Computed values

compound & symmetry & case & observed & theory & remark & volume [Å3/atom] \\
\hline
monoclinic Al4N3As & Cm, No. 8 & - & - & DFT (PBEsol) & - & 13 \\
trigonal Ti2SiO6 & P-31m, No. 162 & - & - & revTPSS & - & 9 \\
trigonal Ga2AlNP2 & P3m1, No. 156 & - & - & TM & - & 17 \\
hexagonal ordered Mo0.75W0.25Te2 & P-6m2, No. 187 & - & - & rev-vdW-DF2 & - & 29 \\
tetragonal CaFeMnGe2 & I-4m2, No. 119 & - & - & DFT (LDA) & - & 16 \\
orthorhombic Cs2MgICl3 & Immm, No. 71 & - & - & DFT (r2SCAN) & - & 36 \\
Ta2ZrMoP4 & Pmm2 & - & - & MACE-MPA-0 (machine-learned potential) & - & 16 \\
layered hexagonal MgMoN2 & - & biaxial ε_∥ = +3%, (10-10) plane & unstrained MgMoN2 (P63/mmc): volume = 9.68 Å³/atom (298 K, diffraction) & hybrid DFT (HSE06) & - & 10 \\
monoclinic Mg2Cd2Se3Te & Pm, No. 6 & - & - & DFT (r2SCAN) & - & 29 \\
monoclinic Au2Ag2In & C2/m, No. 12 & - & - & DFT (r2SCAN) & - & 18 \\
tetragonal MnZn2CoSe4 & P-42m, No. 111 & +1.5% axial strain in the [001] direction & - & MACE-MPA-0 (machine-learned potential) & doubtful: it relaxed to a cell whose proportions differ from the given one's by over 8% & 23 \\
orthorhombic Ba2WO5 & Pnma, No. 62 & +3.6% axial strain in the [100] direction & - & DFT (PBEsol) & - & 15 \\
orthorhombic Ti4CoPd & Cmmm, No. 65 & - & - & PET-OMat-S (machine-learned potential) & - & 15 \\
Zr4GaO2S & P-6m2 & - & - & AM05 & - & 15 \\
cuprite dicopper oxide & - & +0.75% axial strain in the [111] direction & unstrained Cu2O (Pn-3m): volume = 12.96 Å³/atom (diffraction) & DFT (r2SCAN) & - & 13 \\
orthorhombic BeCdSe2 & Pmn21, No. 31 & - & - & DFT (r2SCAN) & - & 22 \\
orthorhombic CdZn2S2Te & Imm2, No. 44 & - & - & DFT (PBEsol) & - & 24 \\
trigonal CsPbInCl6 & P312, No. 149 & - & - & DFT (LDA) & - & 34 \\
orthorhombic Mo2RhNi & Pmmm, No. 47 & - & - & PET-OMat-S (machine-learned potential) & - & 14 \\
CaMgNb2B8 & Immm & - & - & hybrid DFT (HSE06) & - & 10 \\
Sc3BiSeTe5 & Cm & -1% biaxial strain in the (100) plane & - & vdW-DF2 & - & 34 \\
tetragonal Ag2MnSnSe4 & I-42m, No. 121 & - & - & DFT (r2SCAN) & - & 27 \\
cubic Pd2In & Fd-3m, No. 227 & - & - & OFR2 & - & 17 \\
orthorhombic In4AlPAs4 & Imm2, No. 44 & - & - & HSEsol & - & 26 \\
ilmenite nickel titanium oxide & R-3, No. 148 & - & volume = 10.11 Å³/atom (diffraction) & SevenNet-l3i5 (machine-learned potential) & not the ground state & 10 \\
orthorhombic Ga6P3As2Sb & Pmm2, No. 25 & - & - & r²SCAN+D3(BJ) & - & 22 \\
orthorhombic TiVP & Pmmn, No. 59 & - & - & DFT (PBEsol) & - & 13 \\
tetragonal Mg2AgAlSe4 & I-42m, No. 121 & biaxial ε_∥ = +1.6%, (001) plane & - & BEEF-vdW & - & 27 \\
rhombohedral Zr2CO & R3m, No. 160 & - & - & revTPSS & - & 13 \\
rhombohedral ordered Sr0.5Ca0.5Cl & R-3m, No. 166 & - & - & hybrid DFT (HSE06) & - & 37 \\
TiAl3-type VPt3 & - & +1.5% axial strain in the [110] direction & unstrained VPt3 (I4/mmm): volume = 14.58 Å³/atom (diffraction) & HSEsol & - & 15 \\
monoclinic ordered Mg0.8Hg0.2O & C2/m, No. 12 & - & - & DFT (r2SCAN) & - & 10 \\